MnCo2Nb2O8 (C2/c) by PBE+U → enthalpy of formation -2.38 eV per atom
B13N2 (R-3m), at 4 GPa by r²SCAN → dilatation ΔV/V -1.550 %
BiSbS3, nanosheet, in the BiSbSe3 lattice by HSE (remark: doubtful) → ionization potential (IP) 6.57 eV
cryolite-type Na3ScCl6, (001) in-plane biaxial strain of -2.4% by PET-OMAD-S (machine-learned potential) → mean atomic volume 22.7 Å^3/atom
In2Ga2SeTe3 (Fmm2) by r²SCAN → conduction-band effective mass 0.20 mₑ
BaReO3 (P63mc) by GGA-PBE → N(E) within ~0.2 eV of E_F 0.474 states/eV per atom
Sr2NiTeO6 (I4/m) by HSE (remark: not the ground state) → calculated electronic band gap 3.68 eV; vs experimental value: Sr2NiTeO6 (C2/m): optical gap = 3.71 eV (from a Tauc plot for direct transitions, at 298 K, by diffuse reflectance, on a powder)
Ta2SiGe (Pmmm), 6 GPa by DFT-LDA → N(E) within ~0.2 eV of E_F 0.391 states/eV per atom, average electron speed at the Fermi level 8.500 10⁵ m/s
InGa3N3Sb (Pmm2), +1.6% uniaxial strain along [100] by GGA-PBE → lattice parameter a 3.315 Å, unit-cell edge length b 7.877 Å, unit-cell parameter c 4.951 Å, crystal density 6.265 g cm⁻³, average distance from each atom to its closest neighbor 2.138 Å, shortest bond length from Sb to its first coordination sphere 2.732 Å
marcasite-type CoAs2 by r²SCAN → N(E) within ~0.2 eV of E_F 0.271 states/eV per atom
ZnSiN2 (P3m1), 6 GPa by GW (G0W0@PBEsol) → calculated minimum direct band gap 1.989 eV
SnO, nanosheet, ε_biax = +1% in plane by GGA-PBEsol (remark: without LO-TO splitting) → ω_max(Γ) 514 cm⁻¹